Computed values

Task: estimate the PET-OMAD-S (machine-learned potential) result for Cd3Hg3S5Se (P3m1).
Answer: shear modulus (VRH average) 14.33 GPa, polycrystalline Young's modulus (Hill) 39.69 GPa, elastic tensor component C$_{11}$ 77.70 GPa, elastic tensor component C$_{12}$ 51.14 GPa, elastic tensor component C$_{13}$ 41.93 GPa and elastic tensor component C$_{33}$ 90.63 GPa

Q: What does GGA-PBEsol give for monoclinic strontium calcium cadmium arsenide (SrCaCd$_{4}$As$_{4}$) (C2/m)?
A: The ΔH$_{f}$ is -0.60 eV per atom.

Task: estimate the GGA-PBE result for AlAs (aluminum arsenide) ((110) plane strained biaxially by -4.5%).
Answer: wavenumber of the lowest-lying optical phonon at the Brillouin zone centre (negative if imaginary) 361.7 cm^-1 and average ε$_{∞}$ 9.464
In experiments on unstrained AlAs (zincblende, F-43m), the electronic permittivity is 8.16.

Q: What does GGA-PBE give for InSb (Immm) (-1.5% biaxial strain in the (100) plane, other dimensions held)?
A: The DOS within ~0.2 eV of E$_{F}$ is 0.411 states/eV per atom, the mean Fermi speed is 12.00 10⁵ m/s, the E$_{strain}$ is 4.879 meV/atom and the ⟨σ$_{∥}$⟩ (tension positive) is -1.828 GPa.

Task: estimate the MACE-MPA-0 (machine-learned potential) result for orthorhombic strontium lutetium copper sulfide (SrLuCuS$_{3}$) (Cmcm).
Answer: mean atomic volume 21.1 Å³/atom
As measured, SrLuCuS3 (Cmcm) has a volume of 21.15 Å³/atom (298 K, diffraction).

Q: What does RPBE give for hexagonal MoSeS (molybdenum sulfide selenide) (P$\bar{6}$m2) ((0001) plane strained biaxially by +1.5%)?
A: The direction-averaged hole mass m$_{h}$ (harmonic mean) is 0.766 m_0.

Q: What does PET-OMAD-S (machine-learned potential) give for trigonal Ge$_{7}$Si (P3m1) (uniaxial strain ∥ [11$\bar{2}$0]: -1.5%)?
A: The E$_{strain}$ is 1.842 meV/atom and the uniaxial stress (tension positive) is -1.747 GPa.

Q: What does LDA give for rhombohedral tantalum niobium nitride (Ta$_{2}$NbN$_{3}$) (R32) ((10$\bar{1}$0) plane strained biaxially by -1.6%)?
A: The wavenumber of the lowest-lying optical phonon at the Brillouin zone centre (negative if imaginary) is 225.0 cm^-1.

Q: What does PET-MAD-S 1.6+D3(BJ) (machine-learned potential) give for monoclinic BiSb$_{3}$Se$_{2}$Te$_{4}$ (Cm)?
A: The mean atomic volume is 31.4 Å³/atom.

Task: estimate the GGA-PBE result for cubic NbRu$_{2}$Ag intermetallic (Fm$\bar{3}$m).
Answer: DOS within ~0.2 eV of E$_{F}$ 1.306 states/eV per atom and mean Fermi speed 3.111 10⁵ m/s

Task: estimate the GGA-PBE result for tetragonal rubidium lanthanum titanium oxide (RbLaTiO$_{4}$) (I4mm) ((100) plane strained biaxially by -2.4%).
Answer: calculated smallest direct gap 2.561 eV

Task: estimate the rev-vdW-DF2 result for rhombohedral HfCl$_{3}$ (hafnium trichloride) (R$\bar{3}$).
Answer: ΔH$_{f}$ -1.81 eV per atom
Experiment gives HfCl3 (phase not stated) a formation enthalpy of -195 kcal/mol, or -2.11 eV/atom (298 K).